DFT results

compound; symmetry; case; theory; result; observed
hexagonal Hf2Zr7; No. 189; -; PBEsol; bulk modulus 102 GPa; -
monoclinic potassium hexabromotellurate; No. 14; substitutional I impurity at the Br site (I_Br) (site 2 of 3), 1 in 24; PBEsol; "computed widest gap near the Fermi level 2.107 eV; computed gap between filled and empty levels 2.107 eV"; undoped K2TeBr6 (P21/c): optical gap = 2.17 eV (optical)